Simulation summary

* monoclinic strontium triarsenide (SrAs3) (C2/m): PBEsol (remark: without LO-TO splitting) maximum zone-center phonon frequency (no LO-TO splitting) 245 cm⁻¹
* HfTiPd2W2 (Imm2), +0.75% uniaxial strain along [010]: r2SCAN density of states within about 0.2 eV of the Fermi energy 0.983 states/eV per atom, E_strained − E_unstrained 0.928 meV per atom, uniaxial tensile stress (negative in compression) 1.965 GPa
* hexagonal WTiRh6 (P-6m2): PBEsol cell volume per atom 13.8 Å³/atom
* half-Heusler YNiBi (F-43m), pressurized to 2 GPa: GW (G₀W₀@PBE) calculated minimum vertical band gap 1.271 eV
* ScInSe3 (P21/m): PBEsol (remark: doubtful) εs 13.9
* tetragonal HfTaV2Ge2 (P4mm): SG4 density of states within about 0.2 eV of the Fermi energy 0.405 states/eV per atom
* tetragonal cobalt diantimonide (CoSb2) (I4/mcm): LDA cell volume per atom 18.6 Å³/atom
* orthorhombic Ge3SnS2Se2 (Cmmm): r2SCAN lowest optical phonon frequency at Γ (imaginary shown as negative) -168.1 cm⁻¹
* orthorhombic TaNb2Sb3 (Imm2), pressurized to 1.5 GPa: HSE06 calculated band-gap energy 0.00 eV
* ZnHgS2 (Pmn21): PBEsol formation energy from the elements -0.44 eV/atom
* hafnon (hafnium silicate), pressurized to 10 GPa: LDA calculated minimum vertical band gap 5.951 eV
* Ba2SiO4 (P21/m): MACE-MPA-0 (machine-learned potential) formation energy from the elements -3.06 eV/atom; vs experiment: Ba2SiO4 (Pnma): formation enthalpy -2287.8 kJ/mol (298 K)
* Nb2Zn (I4/mmm): PET-OMat-S (machine-learned potential) lowest optical phonon frequency at Γ (imaginary shown as negative) 161.5 cm⁻¹
* 2H-WS2 (P63/mmc), +4.5% shear strain between [0001] and [1-100]: r2SCAN+D3(BJ) E_strained − E_unstrained 1.803 meV per atom, shear stress σs 0.643 GPa
* M-yttrium tantalate (C2/c): DSH calculated minimum vertical band gap 7.038 eV; vs experiment: band gap 5.0 eV (transmittance)
* orthorhombic WRu3 (Pmm2): WC calculated band-gap energy 0.00 eV
* rhombohedral HgCd4SeTe4 (R3m), +1.5% isotropic strain within the (0001) plane: r2SCAN perpendicular strain ε⊥ along the (0001) normal -1.216 %
* scheelite-type rubidium pertechnetate: PET-OMAD-S (machine-learned potential) lowest optical phonon frequency at Γ (imaginary shown as negative) 46.82 cm⁻¹
* GaAl2N3 (P63mc), -1% biaxial strain in the (0001) plane: r2SCAN lowest optical phonon frequency at Γ (imaginary shown as negative) 80.75 cm⁻¹, isotropic average of the lattice thermal conductivity tensor at 300 K 176.5 W m⁻¹ K⁻¹, κL perpendicular to c at 300 K 211.8 W m⁻¹ K⁻¹, lattice thermal conductivity parallel to c (300 K) 106.1 W m⁻¹ K⁻¹, isotropic average of the lattice thermal conductivity tensor at 300 K in the absence of isotopic disorder 186.3 W m⁻¹ K⁻¹
* orthorhombic V2Rh3 (Immm), pressurized to 12 GPa: PBEsol density of states within about 0.2 eV of the Fermi energy 1.032 states/eV per atom
* trigonal InGa2PBi2 (P3m1): PBEsol C33 89.90 GPa, C44 16.54 GPa, Poisson's ratio (Voigt–Reuss–Hill average) 0.320, longitudinal sound speed in the polycrystalline material 3.255 km/s, isotropic aggregate VS 1.674 km/s, elastic-constant Debye temperature TD 180.7 K
* monoclinic Mo2S2SeTe (Cm), +2% (100) biaxial strain, out-of-plane dimension fixed: PET-OMAD-S+D3(BJ) (machine-learned potential) (remark: without LO-TO splitting) maximum zone-center phonon frequency (no LO-TO splitting) 417 cm⁻¹
* monoclinic rubidium carbodiimide (Rb2CN2) (C2/m): PBEsol K0 29 GPa
* tetragonal ZrGa2Ge (P4/mmm): HSE06 (remark: doubtful) mean carrier speed at the Fermi energy 7.394 10⁵ m/s
* CaCu2In (Pmma): SevenNet-l3i5 (machine-learned potential) formation energy from the elements -0.24 eV/atom
* trigonal LiRuF6 (P312), +2% isotropic strain within the (11-20) plane: PBEsol total magnetic moment per atom 0.38 μ_B/atom
* tetragonal SrMg2P2 (I4/mmm): SOGGA11 C44 0.18 GPa
* cubic HfVW2 (F-43m): r2SCAN cell volume per atom 16.4 Å³/atom
* trigonal VW3Se7Te (P3m1): PBEsol+DMFT largest lasting magnetic moment of any d shell in the paramagnetic regime 0.618 μB, highest instantaneous on-site magnetic moment of the d electrons 1.892 μB, quasiparticle mass enhancement 1.510
* tetragonal Ti3AuRh2 (P4/mmm): PBEsol density of states within about 0.2 eV of the Fermi energy 1.278 states/eV per atom, spin polarization around the Fermi energy 0.08 %, shear modulus (VRH average) 51.27 GPa, Hill Young's modulus EH 140.9 GPa, C11 248.3 GPa, C12 138.8 GPa
* W2B (I4/mcm), -1.5% biaxial strain in the (110) plane: PBEsol cell volume per atom 11.9 Å³/atom; vs experiment: unstrained W2B (I4/mcm): volume 12.26 Å³/atom (diffraction)
* YGdAl4 (F-43m): SOGGA density of states within about 0.2 eV of the Fermi energy 0.573 states/eV per atom, spin polarization around the Fermi energy -21.81 %, largest local magnetic moment (spin contribution) 6.923 μB